Calculations on tetragonal Ag6CaGe2 (space group P4/mmm) (biaxial ε∥ = -1%, (001) plane) with HSE06 yield a volume of 19.3 Å³ per atom.

Measurements on unstrained K2Ga2As3 (P21/c) find a volume of 25.95 Å³/atom (diffraction). With HSE06, we obtain for K2Ga2As3 (space group P21/c) (+0.75% uniaxial strain along [100]) a volume of 26.6 Å³ per atom.

As measured, BiOBr (P4/nmm) has a volume of 20.64 Å³/atom (diffraction). With PET-OMAD-S+D3(BJ) (machine-learned potential), we obtain for tetragonal BiOBr (space group P4/nmm) (remark: doubtful: it relaxed to a cell whose proportions differ from the given one's by over 8%) a volume of 19.4 Å³ per atom.

Calculations on NbMoAl6 (space group P4/mmm) (-4.5% uniaxial strain along [001]) with optB88-vdW yield a volume of 15.2 Å³ per atom.